Calculated properties

[OFR2] hcp zinc: volume = 14.2 Å³/atom; vs experimental value: volume = 15.21 Å³/atom (diffraction)
[rVV10] cadmium thiogallate (CdGa₂S₄): volume = 23.2 Å³/atom; vs experimental value: volume = 22.37 Å³/atom (diffraction)
[PBEsol] Heusler Ni₂MnSn [Fm3̄m]: volume = 13.2 Å³/atom; vs experimental value: volume = 13.91 Å³/atom (diffraction)
[PET-OMATPES (a learned potential that was trained on r2SCAN), at its own relaxed structure and not DFT's] Heusler Ni₂MnIn: volume = 13.7 Å³/atom; vs experimental value: volume = 13.96 Å³/atom (diffraction)
[PET-OMATPES (a learned potential that was trained on r2SCAN), at its own relaxed structure and not DFT's] CrSi [P213]: volume = 12.1 Å³/atom; vs experimental value: volume = 12.33 Å³/atom (diffraction)
[r2SCAN+rVV10] AuGa₂ [Fm3̄m]: volume = 18.6 Å³/atom; vs experimental value: volume = 18.57 Å³/atom (diffraction)
[LAK] β-SrCN2 [R-3m]: volume = 17.4 Å³/atom; vs experimental value: volume = 17.12 Å³/atom (293 K, diffraction)
[r²SCAN] spinel ZnGa2O4 [Fd-3m]: volume = 10.3 Å³/atom